Calculated properties

tetragonal WMo<sub>2</sub>Co<sub>2</sub> (No. 107) | AM05 | magnetic moment: 0.34 Bohr magnetons per atom
cubic CsNaMnH<sub>6</sub> (No. 216) | N12-SX | calculated E<sub>g</sub>: 4.15 eV
rhombohedral TiNb<sub>3</sub>Co<sub>7</sub>Cu (No. 160) | PET-OMat-S (machine-learned potential) | formation energy from the elements: -0.16 eV atom⁻¹
monoclinic V<sub>2</sub>Fe<sub>3</sub>Ni<sub>4</sub> (No. 12) | SevenNet-l3i5 (machine-learned potential) | cell volume per atom: 11.5 Å3/atom
tetragonal RuIn<sub>3</sub> (No. 136) | PET-OMat-S+D3(BJ) (machine-learned potential) | cell volume per atom: 22.4 Å3/atom
tetragonal AgCu<sub>3</sub>Au<sub>3</sub> (No. 107) | BLYP | electronic density of states near the Fermi level (within about 0.2 eV): 0.275 states/eV per atom
InNbO4 (P21212) | DFT-HSE06 | cell volume per atom: 12.1 Å3/atom [expt.: InNbO4 (P2/c): volume = 11.96 Å³/atom (diffraction)]
tetragonal Sr<sub>2</sub>NbO<sub>4</sub> (No. 139) | DFT-HSE06 (remark: without LO-TO splitting) | top zone-centre optical mode: 636 1/cm
trigonal CdLaAu<sub>2</sub>Zn<sub>2</sub> (No. 164), +2.25% strain along [11-20], no Poisson relaxation | DFT-PBEsol | calculated E<sub>g</sub>: 0.00 eV
MnCu14Ge (P4/mmm) | SevenNet-l3i5 (machine-learned potential) | elastic constant C<sub>44</sub>: 48.91 GPa | ν<sub>H</sub>: 0.398 | longitudinal sound speed in the polycrystalline material: 4.660 km s⁻¹ | shear sound speed (polycrystalline): 1.920 km s⁻¹ | elastic Debye temperature θ<sub>D</sub>: 280.2 K
tetragonal MgCd<sub>2</sub>Hg<sub>2</sub>Te<sub>5</sub> (No. 119), ε_[001] = +2%, uniaxial | DFT-r2SCAN | calculated E<sub>g</sub>: 0.58 eV
triclinic SrAs<sub>2</sub>Se<sub>3</sub>S (No. 1), ordered, space group P1, 36% unlike pairs | DFT-PBEsol | cell volume per atom: 27.7 Å3/atom
orthorhombic HgGeSe (No. 31) | DFT-r2SCAN (remark: doubtful: it relaxed to a cell whose proportions differ from the given one's by over 8%; without LO-TO splitting) | top zone-centre optical mode: 229 1/cm
Ag4Cd5Al (P4/mmm) | MACE-MPA-0 (machine-learned potential) (remark: without LO-TO splitting) | top zone-centre optical mode: 166 1/cm
monoclinic Ge<sub>3</sub>Sn<sub>2</sub>SeTe<sub>4</sub> (No. 8) | PET-OMat-S (machine-learned potential) | wavenumber of the lowest-lying optical phonon at the Brillouin zone centre (negative if imaginary): 37.33 1/cm
tetragonal bismuth oxyselenide (Bi<sub>2</sub>O<sub>2</sub>Se) (No. 139) | revPBE0 | calculated smallest direct gap: 2.931 eV
21H-silicon carbide, +2% equibiaxial strain in (0001), other strain components zero | Vashishta (force field) | energy relative to the unstrained structure: 12.96 meV per atom | average in-plane stress (tensile positive): 9.429 GPa
TiNi2Ga (P4/mmm), -0.8% biaxial strain in the (001) plane | DFT-PBEsol | electronic density of states near the Fermi level (within about 0.2 eV): 0.794 states/eV per atom | average band velocity magnitude at E<sub>F</sub>: 2.839 10⁵ m/s | energy relative to the unstrained structure: 1.277 meV per atom | average in-plane stress (tensile positive): -1.736 GPa
orthorhombic Ru<sub>3</sub>Ni (No. 44) | DFT-HSE06 | wavenumber of the lowest-lying optical phonon at the Brillouin zone centre (negative if imaginary): 150.0 1/cm
tetragonal Nb<sub>8</sub>Re (No. 139), at a pressure of 8 GPa | DFT-r2SCAN | ΔV/V: -3.823 %
trigonal CoMn (No. 156), under biaxial strain of -1.2% in the (10-10) plane | DFT (LDA) | electronic density of states near the Fermi level (within about 0.2 eV): 1.588 states/eV per atom | average band velocity magnitude at E<sub>F</sub>: 2.210 10⁵ m/s | spin polarization ratio near the Fermi energy: -2.64 % | largest local magnetic moment (spin contribution): 0.673 μ_B
trigonal Hf<sub>3</sub>TaSn<sub>2</sub> (No. 164) | revTPSS | calculated E<sub>g</sub>: 0.00 eV
rhombohedral Ta<sub>4</sub>Si<sub>3</sub>P (No. 166) | PET-MAD-S 1.6 (machine-learned potential) (remark: without LO-TO splitting) | top zone-centre optical mode: 405 1/cm
monoclinic MgBeHg<sub>4</sub>S<sub>6</sub> (No. 8) | DFT-r2SCAN | hole effective mass m<sub>h</sub>* harmonically averaged over directions: 0.392 m_e